compound & space group & system & functional & remark & computed E_gap [eV] & experimental value \\
\hline
CoGe & Pnma & (001) surface, 6.0 Å film & hybrid DFT (HSE06) & - & 0.00 & bulk CoGe (P213): band gap 0 eV (metallic, no gap) \\
TaW2Mo5 & I4/mmm, #139 & - & DFT (r2SCAN) & - & 0.00 & - \\
Ni3Si4(11-20) & R-3m, #166 & 7.2 Å thick & hybrid DFT (HSE06) & - & 0.00 & - \\
WMoVSe6 & Cm & - & HSE06+D3(BJ) & doubtful & 0.50 & - \\
PbSn2S2Se(110) & Cmc21, #36 & 11.3 Å thick & hybrid DFT (HSE06) & doubtful: the cell's symmetry or starting geometry may have kept it from a lower structure & 1.89 & - \\
Ti3Ru2Cu(101) & P4/mmm, #123 & 8.7 Å thick & HSEsol & - & 0.00 & - \\
Au3CuIn & Pmmn & (100) surface, 8.3 Å film & HISS & - & 0.00 & - \\
Zn5S3Se2 & Immm & - & MS-B86bl & - & 0.00 & - \\
LiZrCu2Au2 & Imm2, #44 & - & MS0 & - & 0.00 & - \\
CaCu2Al & R3m & (11-20) surface, 6.3 Å film & HSE12s & - & 0.00 & - \\
potassium metathioborate(11-20) & R-3c, #167 & 7.8 Å thick & hybrid DFT (HSE06) & - & 3.88 & - \\
tungsten digermanide(101) & I4/mmm, #139 & 12.3 Å thick & HSEsol & - & 0.00 & - \\
VPt3S3Se5 & Cm, #8 & atomically thin sheet, 1L nanosheet & r²SCAN+D3(BJ) & - & 0.42 & - \\
BaZrAs2O8 & C2/m, #12 & - & r²SCAN50 & - & 9.43 & - \\
Ru2Co2NiAl5(010) & Amm2, #38 & 4.1 Å thick & PBEsol+DMFT & - & 0.00 & - \\
SnGe7C2 & I-4m2, #119 & - & HISS & - & 0.00 & - \\
V8Ru & I4/mmm & (110) surface, 12.6 Å film & r²SCAN+SOC & - & 0.00 & - \\
LaY4Ag & P4/mmm & - & DFT (r2SCAN) & - & 0.00 & - \\
Ba2CrO3F(100) & P4/nmm, #129 & 9.8 Å thick & hybrid DFT (HSE06) & - & 2.25 & - \\
Ti5CuAl4 & P4/mmm & - & hybrid DFT (HSE06) & - & 0.00 & - \\
InGa3P2Sb2 & C2, #5 & - & hybrid DFT (HSE06) & - & 1.23 & - \\
Y2Ni2Sn(010) & Immm, #71 & 8.3 Å thick & HSE12 & - & 0.00 & - \\
LaPtAuSi2 & - & thin film exposing the (100) face, thickness ≈ 11 Å, indices referred to the ordered cell, Zn substituted for the outermost Au & DFT (r2SCAN) & - & 0.00 & - \\
CsK4H5 & C2/m, #12 & - & DFT (PBEsol) & - & 2.71 & - \\